| Crystal | Space group | Case | Theory | Remark | Result | observed |
|---|---|---|---|---|---|---|
| InVO2Se2 | P-6m2 | - | PBE+D3(BJ) | - | E$_{form}$ -0.88 eV atom⁻¹ | - |
| Ga8Te3Se3S2 | Pm | - | PBE+D3(BJ) | - | E$_{form}$ -0.49 eV atom⁻¹ | - |
| CsCu$_2$Br$_3$ | Cmcm, no. 63 | - | DFT (PBEsol) | without LO-TO splitting | highest-frequency Γ mode without LO–TO splitting 219 cm^-1 | - |
| Al | Im$\bar{3}$m, no. 229 | - | revPBE+D3(BJ) | - | DOS near E$_F$ (about ±0.2 eV) 0.398 states/eV per atom; energy relative to the face-centred cubic (fcc) structure 119.7 meV per atom | - |
| Ti$_2$Hf$_2$VN$_5$ | I4mm, no. 107 | - | RPBE | - | DOS near E$_F$ (about ±0.2 eV) 0.494 states/eV per atom; spin polarisation in the vicinity of the Fermi level 14.04 %; maximum site-projected spin moment 0.589 μB | - |
| Nb | - | - | optB88-vdW | - | atomic volume 18.2 Å^3/atom | volume 18.56 Å³/atom (diffraction) |
| B2 MnPd | Pm$\bar{3}$m, no. 221 | +2% strain along the [001] axis, no transverse cell relaxation | PET-OMat-S (machine-learned potential) | - | E$_{strain}$ 2.257 meV per atom; σ (uniaxial, tension positive) 2.320 GPa | - |
| TiS | Cmcm, no. 63 | - | revPBE | - | DOS near E$_F$ (about ±0.4 eV) 0.620 states/eV per atom | - |
| In$_2$CTe | R3m, no. 160 | +1% (0001) biaxial strain | DFT (PBEsol) | - | atomic volume 24.8 Å^3/atom | - |
| InAlN$_2$ | P3m1, no. 156 | - | DFT (PBEsol) | - | atomic volume 12.9 Å^3/atom | - |
| GaAlAsSb | Pmm2, no. 25 | +1% [100] uniaxial strain | mBJ | - | theoretical bandgap energy 0.82 eV | - |
| HfSnTe4 | P-3m1 | - | PBE+D3(BJ) | - | ρ$_{calc}$ 7.418 g/cm3; mean NN distance 2.912 Å; lattice constant a 3.994 Å; c-axis length 13.08 Å; average distance from the Te site to its 3 nearest neighbors 2.912 Å | - |
| SnPbGe2 | Cm | - | r2SCAN meta-GGA | - | ρ$_{calc}$ 6.474 g/cm3; mean NN distance 2.679 Å; lattice constant a 16.32 Å; unit cell dimension b 4.393 Å; c-axis length 10.51 Å; lattice parameter β (conventional cell) 105.7 deg | - |
| Co$_3$NiSi$_8$ | Pmmm, no. 47 | +1.5% [100] uniaxial strain | DFT (PBE) | - | atomic volume 13.0 Å^3/atom | - |
| nitratine (NaNO3) | R-3c | -1.2% biaxial strain in the (0001) plane | DFT (PBEsol) | - | lattice constant a 5.051 Å; c-axis length 16.68 Å; ρ$_{calc}$ 2.297 g/cm3; mean NN distance 1.484 Å; minimum first-shell coordination distance d$_{min}$ of O 1.261 Å; maximum first-shell O–neighbour separation r$_{max}$ 1.261 Å | unstrained NaNO3 (R-3c): density 2.26 g/cm³ (293 to 298 K); unstrained NaNO3 (soda niter (calcite type), R-3c): a = 5.07, c = 16.829 Å (298 K, X-ray diffraction) |
| VTiSi$_2$ | Cmmm, no. 65 | - | r2SCAN meta-GGA | - | atomic volume 13.6 Å^3/atom | - |
| Hf$_3$MoN$_4$ | Imm2, no. 44 | - | PET-OMat-S (machine-learned potential) | - | E$_{form}$ -1.39 eV atom⁻¹ | - |
| Zr3Nb2C5 | I4/mmm | - | DFT (PBE) | - | ρ$_{calc}$ 7.023 g/cm3; mean NN distance 2.270 Å; lattice constant a 3.268 Å; c-axis length 23.00 Å; average distance from the Zr site to its 6 nearest neighbors 2.315 Å | - |
| Ge9Si | R3m | - | GFN1-xTB (tight binding) | - | atomic volume 24.1 Å^3/atom | - |
| HfSn$_3$O$_8$ | Pmmm, no. 47 | at 1.5 GPa | DFT (PBE) | - | m$_e$* 0.20 m₀ | - |
| FePt | Pm$\bar{3}$m, no. 221 | - | r2SCAN meta-GGA | not the ground state | DOS near E$_F$ (about ±0.2 eV) 1.075 states/eV per atom; mean magnitude of the group velocity on the Fermi surface 3.589 10⁵ m/s; spin polarisation in the vicinity of the Fermi level -74.11 %; maximum site-projected spin moment 3.279 μB | FePt (CuAuI type, P4/mmm): ordered moment 2.8 μB (for Fe, 300 K, atomically ordered) |
| cubic In$_2$Ge$_2$O$_7$ | - | +0.5% (110) biaxial strain | DFT (PBE) | - | atomic volume 11.0 Å^3/atom | unstrained In2Ge2O7 (C2/m): volume 12.54 Å³/atom (diffraction) |
| ScAlN$_2$ | P3m1, no. 156 | at 3 GPa | DFT-LDA | - | theoretical bandgap energy 3.14 eV | - |
| CuNbO$_3$ | R3c, no. 161 | - | SevenNet-0 (machine-learned potential) | - | atomic volume 11.5 Å^3/atom | CuNbO3 (C2/m): volume 13.54 Å³/atom (diffraction) |
| tetragonal BaNi$_2$As$_2$ | I4/mmm, no. 139 | - | MACE-MPA-0 (machine-learned potential) | - | atomic volume 20.2 Å^3/atom | - |
| Li$_2$F | P$\bar{3}$m1, no. 164 | - | LDA (VWN) | - | DOS near E$_F$ (about ±0.2 eV) 0.137 states/eV per atom | - |
| Rb$_2$KNbO$_8$ | I$\bar{4}$2m, no. 121 | - | DFT-LDA | doubtful | directionally averaged hole effective mass (harmonic mean) 3.729 m₀ | - |
| Se | Pbam, no. 55 | - | PBE+D4 | - | atomic volume 22.1 Å^3/atom | Se (P21/c): volume 30.13 Å³/atom (diffraction) |
| MoNiCuAl | Pmmm, no. 47 | - | rSCAN | - | DOS near E$_F$ (about ±0.2 eV) 0.956 states/eV per atom; mean magnitude of the group velocity on the Fermi surface 2.696 10⁵ m/s | - |
| gamma-CuTi-type TiAg | - | at 6 GPa | vdW-DF2 | doubtful | DOS near E$_F$ (about ±0.2 eV) 0.544 states/eV per atom; mean magnitude of the group velocity on the Fermi surface 3.289 10⁵ m/s | - |
| HfSe$_2$ | Fm$\bar{3}$m, no. 225 | - | DFT-LDA | doubtful | DOS near E$_F$ (about ±0.2 eV) 0.301 states/eV per atom; mean magnitude of the group velocity on the Fermi surface 5.731 10⁵ m/s | - |
| CrW2NbC4 | Pmm2 | - | MACE-MPA-0 (machine-learned potential) | - | incompressibility 350 GPa | - |